First-principles data

compound	symmetry	case	theory	cell volume per atom [Å³ per atom]	experimental value
GeNiSi	F-43m	-	DFT (PBE)	14.7	-
cubic SrCl2	-	-1% biaxial strain in the (001) plane	DFT (PBE)	28.7	unstrained SrCl2 (Fm-3m): volume 28.30 Å³/atom (diffraction)
HfTiN2	P4/mmm	-0.5% biaxial strain in the (100) plane	DFT (PBEsol)	10.4	-
Sc	Im-3m	-	DFT (PBE)	24.8	Sc (P63/mmc): volume 24.97 Å³/atom (diffraction)